DFT results

According to PBE, In5Li14 [R-3m] has a formation energy of -0.26 eV/atom.
According to r²SCAN, MnCr2O4 [Fd-3m] has a formation energy of -2.35 eV/atom.
At the r²SCAN level, B2Co3Lu [P6/mmm] (spin polarisation off) shows a formation energy of -0.43 eV/atom.
According to r²SCAN, Ag2InLu [Fm-3m] has a formation energy of -0.35 eV/atom.
According to PBEsol, CdSnTe4Tl2 [I-42m] has a formation energy of -0.26 eV/atom.
At the r2SCAN+rVV10 level, CuFeI3 [C222_1] shows a formation energy of -0.24 eV/atom.
At the LDA level, Hf9Re3PtSi [P63/mmc] shows a formation energy of -0.47 eV/atom.
At the r2SCAN+rVV10 level, Ca2P2Se6 [P2_1/c] shows a formation energy of -1.06 eV/atom.
At the r²SCAN level, CuLiNa2Te2 [R3m] shows a formation energy of -0.77 eV/atom.
As measured, Ag2CO3 (P21/m) has a formation enthalpy of -505.8 kJ/mol (powder, 298 K, standard thermochemical value). At the PBE+D3 level, Ag2CO3 [C2/c] shows a formation energy of -0.71 eV/atom.
According to r²SCAN, Ac2AgO5Ra [P4/mbm] has a formation energy of -2.63 eV/atom.
At the r2SCAN+rVV10 level, NH4CuCl3 [P222] shows a formation energy of -0.69 eV/atom.
At the r²SCAN level, CrO2Pd [R-3m] shows a formation energy of -1.69 eV/atom.
At the r²SCAN level, O13Pb3Tc2W2 [P1] shows a formation energy of -1.86 eV/atom.
According to r²SCAN, LuNaPb [P6_3/mmc] has a formation energy of -0.29 eV/atom.
According to PBE, BCrS3 [R-3c] has a formation energy of -0.45 eV/atom.
At the r²SCAN level, CuFe4Au3O12 [Im-3] shows a formation energy of -0.86 eV/atom.
According to HSEsol, HLaTe [P6_3/mmc] has a formation energy of -1.50 eV/atom.
At the r²SCAN level, Ru2VSb [I4/mmm] (no spin) shows a formation energy of -0.15 eV/atom.
At the r²SCAN level, AlO3Pb [R3] shows a formation energy of -2.05 eV/atom.
At the HSE06 level, F6SiSr [R-3m] shows a formation energy of -3.67 eV/atom.
At the r²SCAN level, CrFeMn6Ti4 [P-3m1] shows a formation energy of -0.09 eV/atom.
According to r2SCAN+U, NiO6Pt3 [Cmmm] has a formation energy of -0.82 eV/atom.
At the PBE level, O6OsSr3 [P2_1/c] shows a formation energy of -2.21 eV/atom.
At the r²SCAN level, Al4CePd4 [P4/nmm] shows a formation energy of -0.89 eV/atom.
According to r2SCAN+rVV10, Li3S4Ta [P-43m] has a formation energy of -1.29 eV/atom.
According to r2SCANh, Li2S2 [I4/mcm] has a formation energy of -1.01 eV/atom.
As measured, CuInTe2 (I-42d) has a formation enthalpy of -107.1 kJ/mol. According to HSE06, chalcopyrite CuInTe2 has a formation energy of -0.43 eV/atom.
At the r2SCAN+U+rVV10 level, AgBr2FeO [Pmmn] shows a formation energy of -0.88 eV/atom.
According to r²SCAN, InLi3P2 [I-42d] has a formation energy of -0.71 eV/atom.
At the PBE level, HfIrGa [P-62m] shows a formation energy of -0.82 eV/atom.
According to r²SCAN, Ru2ScTi [Fm-3m] has a formation energy of -0.70 eV/atom.